First-principles data

Crystal & Symmetry & System & observed & Functional & Remark & Calculated energy gap [eV] \\
\hline
anatase TiO2 & I41/amd & -2% uniaxial strain along [001] & unstrained TiO2 (anatase, I41/amd): band gap = 3.15 eV & GFN1-xTB (tight binding) & - & 1.72 \\
InBN$_{2}$ & P3m1, No. 156 & - & - & hybrid DFT (HSE06) & - & 0.87 \\
GeSi$_{9}$ & Cm, No. 8 & - & - & HSE06@PBE & - & 1.11 \\
vanadium & Im$\bar{3}$m, No. 229 & +1% equibiaxial strain in (110) & unstrained V (Im-3m): band gap = 0 eV (a metal, no gap) & DFT (PBEsol) & - & 0.00 \\
barium aluminum tantalate & P4/mmm, No. 123 & - & - & HSE06@PBE & - & 2.81 \\
Na$_{3}$CuI$_{4}$ & R$\bar{3}$m, No. 166 & under 1 GPa & - & DFT (PBE) & - & 1.88 \\
HT-clinoenstatite magnesium metasilicate & - & - & MgSiO3 (enstatite, Pbca): band gap = 8.8 eV (300 K, normal-incidence specular reflectance) & PBEsol0 & - & 6.90 \\
cotunnite (lead chloride) & - & +4.5% equibiaxial strain in (001) & PbCl2 (Pnma): band gap = 4.86 eV (probably a direct gap, at an unstated temperature, from optical spectra, on microcrystals embedded in NaCl) & DFT (PBEsol) & - & 3.58 \\
LaScAl$_{2}$O$_{6}$ & P$\bar{3}$m1, No. 164 & - & - & hybrid DFT (HSE06) & - & 5.08 \\
rock-salt magnesium sulfide & Fm$\bar{3}$m, No. 225 & - & - & HSE06@PBE & - & 3.88 \\
Ga$_{2}$Al$_{2}$NP$_{3}$ & Pm, No. 6 & - & - & PBEsol+D3 & - & 0.99 \\
germanium disulfide & Ibam, No. 72 & - & GeS2 (amorphous, glass): optical gap = 3.2 eV (approximate) & PBEsol0 & - & 3.60 \\
rhombohedral barium titanate & - & - & BaTiO3 (P4mm): band gap = 3.3 eV (n-type) & r2SCAN0 & - & 5.05 \\
hexagonal GST-147 & - & +0.5% uniaxial strain parallel to [0001] & GeSb4Te7 (amorphous): optical gap = 0.5 eV (film, optical transmission) & DFT (LDA) & - & 0.00 \\
MoCo$_{3}$GeSi$_{3}$ & R3, No. 146 & under 2 GPa & - & DFT (PBEsol) & - & 0.00 \\
HfGa$_{2}$ & P6/mmm, No. 191 & - & - & DFT (LDA) & doubtful: it relaxed to a cell whose proportions differ from the given one's by over 8% & 0.00 \\
Ge$_{2}$SeS & - & two-dimensional structure & - & HSEsol & - & 1.51 \\
potassium telluride & Fm$\bar{3}$m, No. 225 & - & - & DFT (PBE) & - & 2.14 \\
TaNbS$_{2}$Se$_{2}$ & - & two-dimensional structure & - & hybrid DFT (HSE06) & - & 0.00 \\
yttrium tantalate & Pmma, No. 51 & - & YTaO4 (phase not stated): optical gap = 5.0 eV (luminescence excitation spectrum) & hybrid DFT (HSE06) & - & 2.30 \\
magnesium selenide & P6$_{3}$mc, No. 186 & - & MgSe (zinc blende, F-43m): band gap = 4.05 eV (300 K) & r2SCAN+D4 & - & 3.38 \\
BiSbSeTe$_{2}$ & Cm, No. 8 & +4.5% (001) biaxial strain, out-of-plane dimension fixed & - & PBEsol+D3 & - & 0.30 \\
copper(I) iodide & P4/nmm, No. 129 & +1% uniaxial strain parallel to [110] & unstrained CuI (γ, zincblende, F-43m): band gap = 3.12 eV (0 K, direct) & optB88-vdW & - & 1.45 \\
Ga$_{2}$Al$_{2}$SbAs$_{3}$ & Fmm2, No. 42 & +1.8% shear, axes [001] and [010] & - & DFT (PBEsol) & - & 0.56 \\
Ti$_{4}$Co$_{7}$Ge$_{6}$ & Im$\bar{3}$m, No. 229 & - & - & PW91 & - & 0.00 \\
Ti$_{4}$WC$_{5}$ & R$\bar{3}$m, No. 166 & +0.8% equibiaxial strain in (0001) & - & LAK & - & 0.00 \\
Sb$_{2}$Se$_{2}$Te & - & two-dimensional structure, biaxial in-plane strain ε = +3% & - & HSE06@PBE & - & 1.02 \\
MoSSe & P-6m2 & +0.8% biaxial strain in the (0001) plane & MoSSe (P3m1): band gap = 1.96 eV (film, 1 layer, 13 K, scanning tunnelling spectroscopy) & PBE+SOC & - & 0.48 \\
LuPtSn & P$\bar{6}$2m, No. 189 & +2% equibiaxial strain in (0001) & - & SCAN & - & 0.00 \\
Sc$_{4}$GaN$_{5}$ & R$\bar{3}$m, No. 166 & - & - & DFT (LDA) & - & 0.27 \\
Hf$_{2}$TiS$_{6}$ & C2/m, No. 12 & -1% equibiaxial strain in (001) & - & DFT (LDA) & doubtful: the gap is so narrow that the bands may be crossed or inverted & 0.03 \\
SiGe & P-6m2 & -1.5% biaxial strain in the (10-10) plane & Si0.5Ge0.5 (alloy, amorphous): optical gap = 1.43 eV (film, hydrogenated a-Si,Ge:H, about 50 at.% Ge, magnetron sputtered, Tauc plot) & GW (G₀W₀@PBE) & - & 0.64 \\